MACE-MPA-0 (machine-learned potential) run on Hf2NbN3 [Immm, #71] finished: volume = 11.5 Å^3/atom
RPBE run on ordered Zr0.25Ti0.75Si [Pm, #6] finished: density of states within about 0.2 eV of the Fermi energy = 0.325 states/eV per atom
WC run on HfZr5N6 [P-6m2] finished: density of states within about 0.4 eV of the Fermi energy = 0.276 states/eV per atom
PBE run on ordered In0.25Ga0.75N [Pm, #6], uniaxial [010] strain of -1% (remark: doubtful) finished: ⟨ε_∞⟩ = 7.604, direction-averaged n(0) = 2.757
r2SCAN+D3(BJ) run on NaO [Immm, #71], -3.6% biaxial strain in (010), no Poisson relaxation finished: computed band gap E_g = 2.60 eV
optB88-vdW run on Ni3Ag3Al2 [R3m], at 20 GPa finished: density of states within about 0.2 eV of the Fermi energy = 0.454 states/eV per atom
PBEsol run on Mn15Co [Pm-3m, #221] finished: ΔE_f = 0.11 eV/atom
PBEsol run on LuInGa2O6 [P-3m1, #164], same cell size and shape as ScInGa2O6 finished: static dielectric constant κ = 14.4
PBEsol run on ordered Cd0.5Zn0.5S [P-4m2, #115], at 1.5 gigapascals finished: average electron effective mass = 0.14 m₀
MACE-MPA-0 (machine-learned potential) run on CuInO2 [Cmc21], at 2.5 GPa (remark: doubtful) finished: volume = 13.7 Å^3/atom; vs measured: CuInO2 (R-3m) at ambient pressure: volume 13.60 Å³/atom (diffraction)
vdW-DF2 run on Sr2TiGeO6 [I4/m, #87], same cell size and shape as Sr2TiPbO6 (remark: doubtful) finished: orientationally averaged effective hole mass (harmonic average) = 1.270 m₀
PBEsol run on TiHfSi [P6_3/mmc, #194], (0001) in-plane biaxial strain of +2.4% (remark: without LO-TO splitting) finished: maximum zone-center phonon frequency (no LO-TO splitting) = 321 cm-1
r2SCAN run on Ag2Cu3InSn2 [Pm, #6], (100) in-plane biaxial strain of +2% finished: distance from copper to the furthest atom in its first coordination sphere = 2.989 Å, strain perpendicular to the (100) plane = -1.972 %
LDA run on Sc2InBN4 [Cmmm, #65] finished: ΔE_f = -0.85 eV/atom
r2SCAN run on Mg3FeSi2O8 [Pmc21] finished: maximum local spin moment = 3.658 μ_B
r2SCAN run on Ti3Mo3Al2C4 [P-3m1], at 12 GPa finished: volume = 11.9 Å^3/atom